At the SevenNet-l3i5 (machine-learned potential) level, tetragonal Al2GaN4Y (P-42m) shows a volume of 12.9 Å^3/atom.
At the DFT (PBE) level, B1 ClTl shows a volume of 34.7 Å^3/atom. Measurements on ClTl (Pm-3m) find a volume of 29.68 Å³/atom (diffraction).
According to r2SCAN meta-GGA, tetragonal Cu3Ni (I4/mmm) has a volume of 11.2 Å^3/atom.
According to DFT-LDA, Ti2TaRh6Pt3 (Pmm2) has a volume of 13.9 Å^3/atom.
According to PET-OMat-S (machine-learned potential), zinc-blende FeN (+0.8% uniaxial strain along [110]) has a volume of 9.4 Å^3/atom. In experiments on unstrained FeN (F-43m), the volume is 9.99 Å³/atom (diffraction).
At the SevenNet-l3i5 (machine-learned potential) level, trigonal N2WZr (P-3m1) shows a volume of 11.4 Å^3/atom.
According to PBE+D3(BJ), rhombohedral InSe has a volume of 29.3 Å^3/atom.
According to AM05, gray antimony (Sb) has a volume of 30.0 Å^3/atom. In experiments on Sb (R-3m), the volume is 29.99 Å³/atom (78 K, diffraction).
At the PET-OMAD-S (machine-learned potential) level, B1 PbTe shows a volume of 33.4 Å^3/atom. In the lab, it shows a volume of 29.18 Å³/atom (diffraction).
According to DFT (PBEsol), monoclinic ordered Ta1.5Nb0.5O5 (Pm) (-2.4% biaxial strain in the (001) plane) has a volume of 13.5 Å^3/atom.
At the PBEsol+D3(BJ) level, rhombohedral Al3LuO6 (R3) shows a volume of 9.4 Å^3/atom.
At the CHGNet 0.3.0 (machine-learned potential) level, trigonal ordered Ga0.5Al0.5N (P3m1) (+1% uniaxial strain along [0001]) shows a volume of 11.2 Å^3/atom.
According to PET-MAD-S 1.6 (machine-learned potential), tetragonal HfO4Si (I41/amd) (+3.6% uniaxial strain along [100]) has a volume of 11.1 Å^3/atom. Measurements on unstrained HfO4Si (I41/amd) find a volume of 10.73 Å³/atom (diffraction).
At the DFT (PBEsol) level, HfTiB2 (Pmc21) shows a volume of 11.6 Å^3/atom.
At the PET-OMat-S (machine-learned potential) level, NiAgAl6 (P-6m2) shows a volume of 16.4 Å^3/atom.
According to RPBE, Cd4SSeTe2 (Pm) has a volume of 33.2 Å^3/atom.